Calculations on MnNi₄Si in #12 with DFT-r2SCAN yield a shear modulus μ of 79.0 GPa, a Young's modulus of elasticity of 209 GPa, a Poisson's ratio of 0.33, a crystallographic density Dx of 8.05 g cm⁻³, an incompressibility K of 200 GPa and a universal elastic anisotropy index of 1.9.

Calculations on Ca₂PdInO₆ in #14 with DFT-r2SCAN yield a shear modulus μ of 61.5 GPa, a Young's modulus of elasticity of 163 GPa, a Poisson's ratio of 0.32, a crystallographic density Dx of 5.42 g cm⁻³, an incompressibility K of 154 GPa and a universal elastic anisotropy index of 0.12.

With DFT-r2SCAN, we obtain for Ba₄VN₄ in #2 a shear modulus μ of 18.1 GPa, a Young's modulus of elasticity of 46.8 GPa, a Poisson's ratio of 0.29, a crystallographic density Dx of 5.31 g cm⁻³, an incompressibility K of 31.6 GPa and a universal elastic anisotropy index of 2.9.

With DFT-r2SCAN, we obtain for CaLaAl₂Si₂ in #164 a shear modulus μ of 49.9 GPa, a Young's modulus of elasticity of 120 GPa, a Poisson's ratio of 0.20, a crystallographic density Dx of 3.51 g cm⁻³, an incompressibility K of 62.5 GPa and a universal elastic anisotropy index of 0.41.

With r2SCAN+U, we obtain for MnInCrO₄ in #74 a shear modulus μ of 60.7 GPa, a Young's modulus of elasticity of 162 GPa, a Poisson's ratio of 0.33, a crystallographic density Dx of 5.66 g cm⁻³, an incompressibility K of 162 GPa and a universal elastic anisotropy index of 0.34.

Calculations on Pb₆Se₅ in #12 with r2SCAN+rVV10 yield a shear modulus μ of 17.5 GPa, a Young's modulus of elasticity of 46.0 GPa, a Poisson's ratio of 0.32, a crystallographic density Dx of 8.28 g cm⁻³, an incompressibility K of 41.6 GPa and a universal elastic anisotropy index of 8.1.

With DFT-r2SCAN, we obtain for FeIr2 in C2/m a shear modulus μ of 133 GPa, a Young's modulus of elasticity of 343 GPa, a Poisson's ratio of 0.29, a crystallographic density Dx of 17.9 g cm⁻³, an incompressibility K of 279 GPa and a universal elastic anisotropy index of 0.12.

Calculations on TcAl₁₂ in #204 with DFT-r2SCAN yield a shear modulus μ of 82.3 GPa, a Young's modulus of elasticity of 195 GPa, a Poisson's ratio of 0.18, a crystallographic density Dx of 3.35 g cm⁻³, an incompressibility K of 103 GPa and a universal elastic anisotropy index of 0.02.

With r2SCAN+rVV10, we obtain for InSbTe₂ in #123 a shear modulus μ of 21.3 GPa, a Young's modulus of elasticity of 56.2 GPa, a Poisson's ratio of 0.32, a crystallographic density Dx of 6.72 g cm⁻³, an incompressibility K of 52.5 GPa and a universal elastic anisotropy index of 2.8.

With DFT-r2SCAN, we obtain for LiGeTaO₅ in #14 a shear modulus μ of 57.6 GPa, a Young's modulus of elasticity of 148 GPa, a Poisson's ratio of 0.29, a crystallographic density Dx of 5.63 g cm⁻³, an incompressibility K of 113 GPa and a universal elastic anisotropy index of 1.2.

Calculations on La₆Mg₂CO in #225 with DFT-r2SCAN yield a shear modulus μ of 31.8 GPa, a Young's modulus of elasticity of 79.7 GPa, a Poisson's ratio of 0.25, a crystallographic density Dx of 5.32 g cm⁻³, an incompressibility K of 54.1 GPa and a universal elastic anisotropy index of 0.00.

Calculations on C₁₃H₁₂O₂ in #2 with r2SCAN+rVV10 yield a shear modulus μ of 6.2 GPa, a Young's modulus of elasticity of 16.1 GPa, a Poisson's ratio of 0.29, a crystallographic density Dx of 1.38 g cm⁻³, an incompressibility K of 12.6 GPa and a universal elastic anisotropy index of 1.6.

Calculations on Ti₅Mn₄ in #164 with DFT-r2SCAN yield a shear modulus μ of 53.3 GPa, a Young's modulus of elasticity of 130 GPa, a Poisson's ratio of 0.22, a crystallographic density Dx of 5.73 g cm⁻³, an incompressibility K of 78.3 GPa and a universal elastic anisotropy index of 0.11.

Calculations on Fe₅RhPt₄ in #47 with DFT-r2SCAN yield a shear modulus μ of 97.7 GPa, a Young's modulus of elasticity of 255 GPa, a Poisson's ratio of 0.30, a crystallographic density Dx of 14 g cm⁻³, an incompressibility K of 216 GPa and a universal elastic anisotropy index of 0.74.

With DFT-r2SCAN, we obtain for Sc₂Mo in #12 a shear modulus μ of 43.0 GPa, a Young's modulus of elasticity of 110 GPa, a Poisson's ratio of 0.27, a crystallographic density Dx of 4.87 g cm⁻³, an incompressibility K of 80.3 GPa and a universal elastic anisotropy index of 0.54.

Calculations on ScIrGa₅ in #123 with DFT-r2SCAN yield a shear modulus μ of 45.3 GPa, a Young's modulus of elasticity of 119 GPa, a Poisson's ratio of 0.32, a crystallographic density Dx of 8.18 g cm⁻³, an incompressibility K of 107 GPa and a universal elastic anisotropy index of 0.66.

With DFT-r2SCAN, we obtain for LaAuZn₂Si in #44 a shear modulus μ of 46.8 GPa, a Young's modulus of elasticity of 121 GPa, a Poisson's ratio of 0.29, a crystallographic density Dx of 8.48 g cm⁻³, an incompressibility K of 96.8 GPa and a universal elastic anisotropy index of 0.43.

With DFT-r2SCAN, we obtain for CuZnCr₄S₈ in #216 a shear modulus μ of 36.4 GPa, a Young's modulus of elasticity of 96.8 GPa, a Poisson's ratio of 0.33, a crystallographic density Dx of 4.03 g cm⁻³, an incompressibility K of 95.6 GPa and a universal elastic anisotropy index of 0.02.

Calculations on Pd₁₂Au₃Zn in #123 with DFT-r2SCAN yield a shear modulus μ of 45.6 GPa, a Young's modulus of elasticity of 126 GPa, a Poisson's ratio of 0.38, a crystallographic density Dx of 13.1 g cm⁻³, an incompressibility K of 175 GPa and a universal elastic anisotropy index of 1.4.

Calculations on Sc₅As₂Se₂ in #64 with DFT-r2SCAN yield a shear modulus μ of 42.7 GPa, a Young's modulus of elasticity of 109 GPa, a Poisson's ratio of 0.27, a crystallographic density Dx of 5.00 g cm⁻³, an incompressibility K of 79.9 GPa and a universal elastic anisotropy index of 0.96.

With DFT-r2SCAN, we obtain for Ta₃Se₄ in #176 a shear modulus μ of 50.4 GPa, a Young's modulus of elasticity of 126 GPa, a Poisson's ratio of 0.25, a crystallographic density Dx of 9.38 g cm⁻³, an incompressibility K of 79.7 GPa and a universal elastic anisotropy index of 0.53.

Calculations on HfNiRhCu in #47 with DFT-r2SCAN yield a shear modulus μ of 85.4 GPa, a Young's modulus of elasticity of 224 GPa, a Poisson's ratio of 0.31, a crystallographic density Dx of 12.1 g cm⁻³, an incompressibility K of 195 GPa and a universal elastic anisotropy index of 0.37.

With DFT-r2SCAN, we obtain for D022 VPd₃ in #139 a shear modulus μ of 76.4 GPa, a Young's modulus of elasticity of 202 GPa, a Poisson's ratio of 0.32, a crystallographic density Dx of 10.6 g cm⁻³, an incompressibility K of 185 GPa and a universal elastic anisotropy index of 1.4. Experiment gives VPd3 (alloy, Fm-3m) a shear modulus of 68.5 GPa (ultrasonic sound velocities at 10 MHz) and a bulk modulus of 179.7 GPa (ultrasonic sound velocities at 10 MHz).

Calculations on Sr₂Ca₃Zn₄ in #14 with DFT-r2SCAN yield a shear modulus μ of 9.4 GPa, a Young's modulus of elasticity of 25.2 GPa, a Poisson's ratio of 0.35, a crystallographic density Dx of 3.40 g cm⁻³, an incompressibility K of 26.6 GPa and a universal elastic anisotropy index of 1.3.